Within ωB97X, alpha-quartz GeO2 (uniaxial strain ε = +1.5% along [1-100]) is found to have a theoretical band gap of 10.5 eV. In experiments on unstrained GeO2 (hexagonal, quartz type, P3121), the band gap is 6.6 eV.
AuSe [I4/m] was studied in r2SCAN meta-GGA, where its density of states within about 0.2 eV of the Fermi level equals 0.273 states/eV per atom.
Ta2TiS2Se4 [P3m1] was studied in HSE06+D3(BJ), where its density of states within about 0.2 eV of the Fermi level equals 0.445 states/eV per atom.
Al3Rh4W [I4/mmm] was studied in TPSS (remark: doubtful: it includes the strain energy of another functional's geometry), where its energy of formation equals -0.7 eV/atom.
Within CHGNet 0.3.0 (machine-learned potential), CrGeAl2 [I4/mmm] (at 5 gigapascals) is found to have a volume of 14 Å³/atom.
InFe2Mn [P4/mmm] was studied in DFT (PBEsol) (remark: without LO-TO splitting), where its top optical phonon equals 282 cm-1.
Within DFT (PBEsol), GaAlSe2 [I4/mcm] is found to have an energy of formation of -0.6 eV/atom.
Within r2SCAN meta-GGA, ZnCu2GeS4 [Ama2] is found to have a volume of 19 Å³/atom.
Within r2SCAN meta-GGA, W2Pd2AgAu [Imma] (at 4 GPa) is found to have a longest distance from Au to its first shell of neighbours of 2.936 Å and a change in volume of -1.951 %.
L21 SnCuNi2 ((111) biaxial strain, ε = -3%) was studied in HSE06 hybrid DFT, where its volume equals 13 Å³/atom. As measured, unstrained SnCuNi2 (Fm-3m) has a volume of 13.05 Å³/atom (diffraction).
Within DFT (PBEsol), Al4N2AsSb [P3m1] (at 20 gigapascals) is found to have a lattice constant a of 2.990 Å, a lattice constant c of 14.05 Å, a density of 5.080 g/cm³, a mean distance to the nearest neighbour of 2.085 Å, a shortest distance from N to its first shell of neighbours of 1.817 Å and a longest distance from N to its first shell of neighbours of 1.877 Å.
AlNi8Gd2Ge [Immm] was studied in HSE06 hybrid DFT, where its net moment equals 1.1 μB/atom.
Within r2SCAN meta-GGA, Cu2Au8Mn [C2/m] ((100) biaxial strain, ε = -1.5%) is found to have a net moment of 0.4 μB/atom.
Within SevenNet-0 (machine-learned potential), TaSr6Se8 [Fm-3m] is found to have a bulk modulus of 32 GPa.
Ta3Cd2O8 [C2/m] was studied in DFT-LDA, where its density of states within about 0.4 eV of the Fermi level equals 0.320 states/eV per atom.
luzonite Cu3AsS4 ((100) biaxial strain, ε = -1.2%) was studied in r2SCAN meta-GGA, where its lattice constant c equals 10.35 Å, its density equals 4.561 g/cm³, its mean distance to the nearest neighbour equals 2.258 Å, its shortest distance from S to its first shell of neighbours equals 2.249 Å, its longest distance from S to its first shell of neighbours equals 2.294 Å and its strain normal to the (100) plane equals 1.441 %. In experiments on unstrained Cu3AsS4 (luzonite, I-42m), a = 5.289, c = 10.44 Å and the density is 4.4 g/cm³ (specific gravity of mineral).